Calculated properties

At the DFT-PBEsol level, the (11-20) surface of LiGaSe2 (R3m) (16.2 Å film) shows a computed E$_{gap}$ of 0.62 eV. Experiment gives bulk LiGaSe2 (Pna21) a band gap of 3.57 eV.
According to DFT (r2SCAN), monoclinic In$_{3}$NPAs (010) (Cm, No. 8) (film thickness 6.1 Å) has a computed E$_{gap}$ of 0.95 eV.
According to hybrid DFT (HSE06), rhombohedral Cd$_{2}$SSe (11$\bar{2}$0) (R3m, No. 160) (film thickness 4.3 Å) has a computed E$_{gap}$ of 2.92 eV.
According to RPBE, SnSi2 (I-4m2) has a computed E$_{gap}$ of 0.34 eV.
At the DFT-PBE level, hexagonal Sc$_{2}$Al (P6$_{3}$/mmc, No. 194) shows a computed E$_{gap}$ of 0.00 eV.
According to PBE0@PBE, 4H-SiC (10$\bar{1}$0) (8.0 Å film with H-terminated surfaces) has a computed E$_{gap}$ of 4.43 eV. When bulk SiC (4H, P63mc) is measured, the band gap is 3.1 eV (298 K).
At the DFT (r2SCAN) level, triclinic In$_{4}$AlGaP$_{6}$ (P1, No. 1) shows a computed E$_{gap}$ of 1.54 eV.
At the GLLB-SC level, AlSb shows a computed E$_{gap}$ of 2.03 eV. As measured, it has a band gap of 1.6 eV (300 K).
According to DFT (r2SCAN), monoclinic MoAs$_{2}$ (100) (C2/m, No. 12) (film thickness 11.8 Å) has a computed E$_{gap}$ of 0.00 eV. In experiments on bulk MoAs2 (C2/m), the band gap is 0 eV (a metal, no gap).
According to HSE06@PBE, rutile-type SiO$_{2}$ has a computed E$_{gap}$ of 7.16 eV. As measured, it has an optical gap of 8.75 eV (single crystal, 290 K, optical absorption threshold).
At the LAK level, orthorhombic SnSi$_{2}$Ge$_{3}$ (Imm2, No. 44) shows a computed E$_{gap}$ of 0.74 eV.
At the hybrid DFT (HSE06) level, orthorhombic GeSc$_{2}$SeTe$_{3}$ (100) (Imm2, No. 44) (film thickness 8.6 Å) shows a computed E$_{gap}$ of 0.99 eV.
At the HSE06@PBE level, monoclinic AlTaO$_{4}$ (110) (C2/m, No. 12) (film thickness 3.6 Å) shows a computed E$_{gap}$ of 5.98 eV.
According to DFT (r2SCAN), orthorhombic ZrTi$_{2}$N$_{3}$ (Immm, No. 71) has a computed E$_{gap}$ of 0.00 eV.
At the DFT (r2SCAN) level, β-TeO$_{2}$ (Pbca, No. 61) shows a computed E$_{gap}$ of 2.40 eV. In the lab, TeO2 (Pbca) shows an optical gap of 3.7 eV (optical absorption).
At the hybrid DFT (HSE06) level, tetragonal Li$_{3}$Cl$_{2}$I (100) (I4/mmm, No. 139) (film thickness 9.7 Å) (remark: doubtful: the cell's symmetry or starting geometry may have kept it from a lower structure) shows a computed E$_{gap}$ of 3.85 eV.